crystal & space group & case & functional & vacuum work function [eV] & experiment \\
\hline
AuSn & - & (10-10)-cut slab, slab thickness of about 12 Å & optB88-vdW & 4.5 & - \\
Pt2NiCuAl5 (11-20) & P3m1 & 8.1 Å thin film & LDA & 4.8 & - \\
InBi (11-20) & P63/mmc & 4.3 Å thin film & r²SCAN & 4.7 & - \\
Si2CGe (11-20) & P3m1 & 5.2 Å thin film & GGA-PBE & 4.9 & - \\
HfPdSi (010) & Pnma & 7.7 Å thin film & GGA-PBEsol & 4.4 & - \\
MgW & - & (100)-cut slab, about 12 Å thick, with lithium in place of the outermost magnesium & GGA-PBE & 3.3 & - \\
alpha-Ti (0001) & - & 11.5 Å thin film & GGA-PBE & 4.4 & work function = 4.45 eV ((0001) face) \\
TaN (10-10) & P63/mmc & 5.1 Å thin film & r²SCAN & 4.5 & TaN (phase not stated): work function = 4.3 eV (film, approximate, gate metal) \\
Sc3In2N5 (100) & C2/m & 18.4 Å thin film & GGA-PBE & 5.1 & - \\
ZrCuSi2 & P4/nmm & (100) surface, 3.7 Å film & GGA-PBEsol & 4.7 & - \\
NbNiSi (110) & F-43m & 10.0 Å thin film & GGA-PBEsol & 4.6 & - \\
WMoSi4 (100) & C2/m & 7.9 Å thin film & GGA-PBE & 4.5 & - \\